First-principles data

| formula | space group | system | functional | volume per atom [Å3/atom] | expt. |
|---|---|---|---|---|---|
| orthorhombic CdHgPCl | Pmm2, #25 | biaxially strained by +1.2% in the (010) plane | DFT (PBE) | 30.1 | - |
| B1 AlN | - | - | PW91 | 8.4 | AlN (P63mc): volume 10.43 Å³/atom (diffraction) |
| trigonal Cu2MgSiSe4 | P-3m1, #164 | - | DFT (PBE) | 23.2 | Cu2MgSiSe4 (Pmn21): volume 21.98 Å³/atom (293 K, diffraction) |
| C15 HfV2 | Fd-3m | - | RPBE | 16.9 | volume 16.97 Å³/atom (diffraction) |